First-principles data

At the HSE06 level, Au substituting for V in C15 TaV2 in Fd-3m (1 in 16) shows a density of states within about 0.4 eV of the Fermi level of 0.413 states/eV per atom. According to HSE06, neutral Na on the Fe site (Na(Fe)) in trigonal sodium actinium iron hydride (NaAcFeH6) in P3m1, #156 (54-atom cell) (remark: doubtful) has a computed widest gap near the Fermi level of 2.045 eV and a computed gap between filled and empty levels of 2.045 eV. At the PBEsol level, neutral Mg on the Sc site (Mg(Sc)) in rhombohedral magnesium scandium manganese sulfide (Mg2Sc3MnS8) in R-3m, #166 (28-atom cell) shows a density of states within about 0.4 eV of the Fermi level of 0.138 states/eV per atom, a spin polarisation near the Fermi level of 65.04 %, a net spin moment of the cell of 7 μB and a largest spin moment on one atom of 3.250 μB. At the AM05 level, A15 IrTi3 in Pm-3n, #223 shows a density of states within about 0.4 eV of the Fermi level of 1.334 states/eV per atom. At the WC level, tetragonal Zr-In compound ZrIn3 (100) in I4/mmm, #139 (10.6 Å film) shows a work function of 4.21 eV. At the sX-LDA level, the (11-20) surface of PbCdSnS3 in P3m1 (8.1 Å film) shows a computed band gap of 1.76 eV. According to PBEsol+U, the (010) surface of Sc2MnNiO6 in P21/c (5.3 Å film) (remark: not the ground state; doubtful: it includes the strain energy of another functional's geometry) has a surface energy of 1.73 J/m2. At the PBEsol level, trigonal cobalt nickel tungsten phosphide (CoNiW2P4) in P-3m1, #164 shows a volume of 13.0 Å³/atom. At the PBEsol level, PuZn2 in Fd-3m shows a net magnetic moment of 1.79 μB/atom. According to PET-OMat-S (machine-learned potential), a neutral Mg interstitial (Mg(i)) in tetragonal K-Mg-Bi compound KMg4Bi3 in P4/mmm, #123 (32-atom cell, from the pure elements) has a formation energy of 0.75 eV. At the r2SCAN level, a (100) film of Rh2CoSe6 (about 9 Å thick (on the ordered crystal's own axes), with Te for the outermost Se) (remark: doubtful: the average over energy may be far from the value at the Fermi level itself, and can even change the other way) shows a density of states within about 0.2 eV of the Fermi level of 0.640 states/eV per atom. At the HSE06 level, MgMoO4 in Cmcm shows a lattice constant a of 5.728 Å, a lattice constant b of 8.665 Å and a lattice constant c of 6.421 Å. At the HSE06 level, orthorhombic Hf-Ti-Ga compound HfTi3Ga2 in Pmc2_1, #26 shows a density of states within about 0.4 eV of the Fermi level of 0.630 states/eV per atom. At the PBEsol level, the (100) surface of CaAuInGa in C2/m (15.6 Å film) shows a density of states within about 0.2 eV of the Fermi level of 0.352 states/eV per atom. At the HSE06 level, orthorhombic Ta-W-Mo compound Ta3W3Mo2 (010) in Immm, #71 (11.3 Å film) shows a density of states within about 0.2 eV of the Fermi level of 0.504 states/eV per atom. At the PBEsol level, V3Ru2Ga2 in R-3m shows a density of states within about 0.2 eV of the Fermi level of 0.535 states/eV per atom. According to r2SCAN, a neutral O vacancy (V(O)) (site 4 of 4) in monoclinic WNiLaNaO6 in P2_1/m, #11 (40-atom cell) has a net spin moment of the cell of 6 μB and a largest spin moment on one atom of 1.632 μB. At the HSE06 level, the (100) surface of K3VO4 in I-42m (11.1 Å film) shows a computed smallest direct gap of 4.314 eV. According to LDA, a neutral Ca interstitial in CaPS3 in R-3 (40-atom cell) has a largest spin moment on one atom of 0.000 μB. At the MACE-MPA-0 (machine-learned potential) level, the (11-20) face of trigonal magnesium cadmium mercury selenide (Mg2CdHgSe4) in P3m1, #156 (10.7 Å film) shows a surface energy of 0.28 J/m2. According to r2SCAN+D3(BJ), triclinic Li4H16As3PC4O12 in P1, #1 (remark: doubtful: the cell isn't fully relaxed) has an energy of mixing from LiH4PCO3 and LiH4AsCO3 in the P21/c structure of 0.450 meV/atom. According to r2SCAN, a neutral Te-on-Hg antisite (next to 4 S) in Cd3Hg2S4Te in Imm2 (30-atom cell) has a net spin moment of the cell of 2 μB and a largest spin moment on one atom of 0.690 μB. At the PET-MAD-S 1.6 (machine-learned potential) level, orthorhombic magnesium mercury zinc telluride (Mg2HgZn2Te5) in Imm2, #44 shows a shear modulus (Hill average) of 16.63 GPa, a Young's modulus (Hill average) of 43.86 GPa, a Poisson's ratio (Hill average) of 0.319, a longitudinal speed of sound in a polycrystal of 3.432 km/s, a transverse speed of sound in a polycrystal of 1.770 km/s and an elastic Debye temperature of 186.1 K. At the AK13 level, Bi substituting for Se in Ag3AuSe2 in I4132 (1 in 8) shows a computed widest gap near the Fermi level of 0.359 eV and a computed gap between filled and empty levels of 0.000 eV. When undoped Ag3AuSe2 (I4132) is measured, the band gap is 0.9 eV (powder, diffuse reflectance).